{"formula": "GaB4N2P3", "sg": "R3m", "xc": "r2SCAN+rVV10", "cell volume per atom [Å^3/atom]": 10.8}
{"formula": "ScPtPdCu", "sg": "Pmmm", "xc": "PBEsol", "cell volume per atom [Å^3/atom]": 14.7}
{"formula": "MnP-type IrSi", "sg": "Pnma", "case": "+0.5% biaxial strain parallel to (001)", "xc": "r²SCAN", "cell volume per atom [Å^3/atom]": 14.3, "expt.": "unstrained IrSi (Pnma): volume 13.99 Å³/atom (diffraction)"}
{"formula": "Sc4AgNi2Mg", "sg": "R-3m", "xc": "r2SCAN+rVV10", "cell volume per atom [Å^3/atom]": 18.1}
{"formula": "PdPt3GeSi3", "sg": "R3m", "xc": "r²SCAN", "cell volume per atom [Å^3/atom]": 15.1}
{"formula": "SnB2VO6", "sg": "R-3", "case": "-1.6% uniaxial strain along [0001]", "xc": "HSE06", "cell volume per atom [Å^3/atom]": 10.8}
{"formula": "Co2C", "sg": "Pbcn", "xc": "HSE06", "cell volume per atom [Å^3/atom]": 8.6, "expt.": "Co2C (Pnnm): volume 9.38 Å³/atom (diffraction)"}
{"formula": "La6CuAuAl6Si4", "sg": "P-62m", "case": "+4.5% biaxial strain parallel to (0001)", "xc": "PBEsol", "cell volume per atom [Å^3/atom]": 22.8}
{"formula": "H4Hg2P2BrCl", "sg": "Pmm2", "xc": "rev-vdW-DF2", "cell volume per atom [Å^3/atom]": 20.5}
{"formula": "Nb3Ta2Mo4", "sg": "P-3m1", "xc": "PBEsol", "cell volume per atom [Å^3/atom]": 16.4}
{"formula": "Mo2WCo5Ni4", "sg": "Pmm2", "case": "under 2 GPa pressure", "xc": "r²SCAN", "cell volume per atom [Å^3/atom]": 11.3}
{"formula": "LaCrSi", "sg": "P4/nmm", "xc": "MACE-MPA-0 (machine-learned potential)", "cell volume per atom [Å^3/atom]": 21.0}
{"formula": "PbSn4Se5", "sg": "C2/m", "case": "+1.2% biaxial strain parallel to (001)", "xc": "r²SCAN", "cell volume per atom [Å^3/atom]": 28.1}
{"formula": "AgZnAlSe3", "sg": "Cc", "xc": "PET-OMAD-S (machine-learned potential)", "cell volume per atom [Å^3/atom]": 23.5}
{"formula": "SnP", "sg": "P-3m1", "xc": "rev-vdW-DF2", "cell volume per atom [Å^3/atom]": 25.4}
{"formula": "AsSb", "sg": "Fm-3m", "xc": "rev-vdW-DF2", "cell volume per atom [Å^3/atom]": 24.8, "expt.": "AsSb (R-3m): volume 25.35 Å³/atom (diffraction)"}